r²SCAN gives monoclinic Bi6 O16 Ti1 V2 (space group C2, #5) an energy above hull of 0.0 meV/atom, a cohesive energy of 4.89 eV/atom, a density of 7.58 g/cm³ and a formation energy with spin-orbit coupling of -1.849 eV/atom.

r²SCAN gives Ba6MgZn5 (space group Cmmm) a unscreened plasma energy of free electrons of 3.91 eV, a least unscreened plasma energy over polarisations of 3.72 eV, a lowest plasmon of 8.26 eV, a plasmonic quality −ε1/ε2 at 633 nm of 0.16, a sunlight absorbed by an opaque piece of 37 % and a daylight through a 10 nm film of 33 %.

r²SCAN gives tetragonal Ag1 Ca5 Pt4 (space group P4/mmm, #123) a states at the Fermi level of 0.18 per eV per atom.

r2SCAN+rVV10 gives orthorhombic Cl3 Rb2 Tl1 (space group Immm, #71) a bulk modulus of 21 GPa.

r²SCAN gives orthorhombic Al1 Ba1 Mg4 (space group Pmma, #51) a states at the Fermi level of 0.37 per eV per atom.

r²SCAN predicts that orthorhombic Ba2 Ga5 Pd1 (space group Cmcm, #63) has an electrons per atom (filled shells, Ba 5p) of 5.9, a band centre from the Fermi level (filled shells, Ba 5p) of -13.46 eV, an electrons per atom (filled shells, Pd 4d) of 9.5, a band centre from the Fermi level (filled shells, Pd 4d) of -2.72 eV, an electrons per atom (filled shells, Ga 4s) of 1.3 and a band centre from the Fermi level (filled shells, Ga 4s) of -5.90 eV.

r²SCAN gives Ni5Cu2Sn (space group I4/mmm) a hydrostatic bulk modulus of 177 GPa.

r2SCAN shifted to the HSE06 gap predicts that monoclinic Ca2 O6 Sm1 Ta1 (space group Pc, #7) has a refractive index at long wavelengths of 1.97, an electronic permittivity of 3.86, a refractive index at 589 nm of 2.00, a birefringence at long wavelengths of 0.042, a birefringence at 589 nm of 0.044 and a Abbe number of 41.

r2SCAN+rVV10 predicts that monoclinic In1 Sb3 Se6 (space group P2₁/m, #11) has an elastic constant (C44) of 23.4 GPa, an elastic constant (C55) of 11.0 GPa, an elastic constant (C66) of 18.5 GPa, an elastic constant (C15) of 2.9 GPa, an elastic constant (C25) of -1.6 GPa and an elastic constant (C35) of -1.3 GPa.

r2SCAN+rVV10 predicts that monoclinic Ga2 Hg1 S2 Te2 (space group C2, #5) has an electron density of states mass of 0.23 m_e, an effective density of conduction states at 300 K of 2.8e+18 per cm³, a distance to the next conduction band of 1.41 eV, a hole mass of 0.38 m_e, a hole density of states mass of 0.52 m_e and an effective density of valence states at 300 K of 9.4e+18 per cm³.

r²SCAN gives orthorhombic barium molybdate (BaMoO₄) (space group Pnma, #62) a hole mass (along b) of 1.7 m_e, a hole mass (along a) of 11 m_e and a hole mass (along c) of 12 m_e.

r2SCAN+rVV10 predicts that orthorhombic Cs1 Na5 Sb2 (space group Immm, #71) has a computed least direct gap with spin-orbit coupling of 0.36 eV.

r²SCAN gives monoclinic CaCuGeO₄·H₂O (space group P2₁/c, #14) an energy above hull of 0.0 meV/atom, a cohesive energy of 4.62 eV/atom and a density of 3.86 g/cm³.

r²SCAN gives MgPd6Cu2 (space group P42/mnm) a unscreened plasma energy of free electrons of 4.55 eV, a plasmonic quality −ε1/ε2 at 633 nm of 0.61, a sunlight absorbed by an opaque piece of 32 %, a daylight through a 10 nm film of 27 %, a width of hyperbolic range of 0.00 eV and a mean interband ε2 from 800 to 2500 nm of 45.

r²SCAN predicts that orthorhombic Ag1 Al1 La1 Zn2 (space group Imm2, #44) has a volume of 21 Å³/atom.

r²SCAN predicts that monoclinic Ag6 Ga2 Mg1 (space group C2/m, #12) has a width of hyperbolic range of 0.00 eV and a mean interband ε2 from 800 to 2500 nm of 36.

r²SCAN gives cubic Ge1 Pt1 Zn1 (space group F-43m, #216) an electrons per atom (filled shells, Pt 5d) of 9.1, a band centre from the Fermi level (filled shells, Pt 5d) of -3.93 eV, an electrons per atom (filled shells, Zn 3d) of 10, a band centre from the Fermi level (filled shells, Zn 3d) of -7.41 eV, an electrons per atom (filled shells, Ge 4s) of 1.6 and a band centre from the Fermi level (filled shells, Ge 4s) of -8.88 eV.

r²SCAN predicts that tetragonal Fe1 Ge1 Nb4 (space group P4/mcc, #124) has a volume of 17 Å³/atom.

HSE predicts that triclinic Co1 Ni1 Se6 (space group P-1, #2) has a sizes of the largest moments within atomic spheres (Ni) of 1.18 μB and a sizes of the largest moments within atomic spheres (Co) of 0.11 μB.

r²SCAN predicts that orthorhombic B2 O10 Rb2 Si3 (space group Fdd2, #43) has a formation energy of -2.8 eV/atom.

r²SCAN predicts that monoclinic Pd3 Y1 Zn9 (space group C2/m, #12) has a computed band gap of 0.0 eV.

r2SCAN+rVV10 predicts that tetragonal Ba1 F1 Se2 Sn1 (space group P4/nmm, #129) has an electrons per atom (filled shells, Ba 5p) of 5.9, a band centre from the Fermi level (filled shells, Ba 5p) of -11.85 eV, an electrons per atom (filled shells, Sn 5s) of 1.6, a band centre from the Fermi level (filled shells, Sn 5s) of -6.59 eV, an electrons per atom (filled shells, Sn 5p) of 1.6 and a band centre from the Fermi level (filled shells, Sn 5p) of -3.37 eV.

r²SCAN predicts that trigonal Al1 La1 Mo1 O6 (space group P312, #149) has a shear modulus of 54.7 GPa, a Young's modulus of 146 GPa, a Poisson ratio of 0.34, a density of 5.19 g/cm³, a hydrostatic bulk modulus of 146 GPa and a universal anisotropy index of 1.6.

r²SCAN predicts that orthorhombic Ag5 Pd6 Zn1 (space group Cmmm, #65) has a field gradient Vzz (Zn) of -1.29 ×10²¹ V/m², a field gradient's asymmetry (Zn) of 0.24, a quadrupole coupling size (Zn) of 3.82 MHz and a highest NQR line (Zn) of 1.13 MHz.

r²SCAN gives Y8PtSe4S3 (space group R-3m) a permittivity at 633 nm (ε1) of -1.5 and a permittivity at 633 nm (ε2) of 6.2.

r²SCAN gives rhombohedral Cu3 Si2 (space group R-3m, #166) a nearest neighbours (Cu–Si) of 2.46 Å.

r²SCAN predicts that orthorhombic Ca1 Fe4 Sn6 (space group Fmm2, #42) has a states at the Fermi level per eV per atom of its element (Ca 3d) of 0.26, a states at the Fermi level per eV per atom of its element (Fe 3d) of 0.74, a states at the Fermi level per eV per atom of its element (Sn 5s) of 0.051 and a states at the Fermi level per eV per atom of its element (Sn 5p) of 0.30.

r²SCAN predicts that rhombohedral Cr7 Mn1 (space group R-3m, #166) has a net magnetic moment of 0.0 μB/atom.

r2SCAN+U gives monoclinic F4 Mn1 V1 (space group P2₁/c, #14) a volume of 13 Å³/atom.

r2SCAN+U predicts that monoclinic Ba2 Cr1 Mn1 O6 (space group C2/m, #12) has a net magnetic moment of 0.1 μB/atom.

r²SCAN predicts that Pb8Te (space group I4/mmm) has a colour CIELAB (L*) of 86, a colour CIELAB (a*) of 2, a colour CIELAB (b*) of -2 and a colour CIELAB (C*) of 3.

r²SCAN gives bcc chromium an elastic constant (C11) of 305 GPa, an elastic constant (C12) of 9.1 GPa and an elastic constant (C44) of 108 GPa. Measurements on Cr (Im-3m) find a C11 of 348.4 GPa (bcc, 300 K), a C12 of 67.8 GPa (bcc, single crystal, 298 K, adiabatic) and a C44 of 100.8 GPa (single crystal, 300 K).